First-principles data

SnGeSi6O16 [Fmmm]
functional: HSE06@PBE
calculated energy gap: 5.3 eV

Mg2SiO4 [Fd-3m]
functional: DFT (PBEsol)
calculated energy gap: 4.9 eV
measured: Mg2SiO4 (forsterite, Pnma): optical gap 7.5 eV (single crystal, onset of absorption, possibly excitonic, band gap may be higher, optical transmission)

alpha-molybdenum ditelluride
functional: HSE03
calculated energy gap: 1.1 eV
measured: band gap 0.85 eV (ionic gate spectroscopy)

rhombohedral Sb2Se3 [R-3m], sheet, 2 layers
functional: PBE+D3(BJ)
calculated energy gap: 0.3 eV
measured: bulk Sb2Se3 (orthorhombic, Pnma): band gap 1.2 eV

HfSnO4(010) [P2_1/c], 9.6 Å thin film
functional: DFT (PBEsol)
calculated energy gap: 2.4 eV

ZnGeAsP [I2_12_12_1]
functional: DFT (r2SCAN)
calculated energy gap: 1.2 eV

chalcopyrite lithium aluminum telluride
functional: DFT (LDA)
calculated energy gap: 2.2 eV

ScZr2C3(001) [I4/mmm], 13.8 Å thin film
functional: DFT (PBEsol)
calculated energy gap: 0.0 eV